First-principles data

Ca2SiB2O7 (space group P-421m), ion: Mn2+; a hybrid's calculation of manganese's light (HSE06 ΔSCF on r2SCAN+U's structure, scaled to measurement); Mn²⁺ photoluminescence (PL) energy: 2.13 eV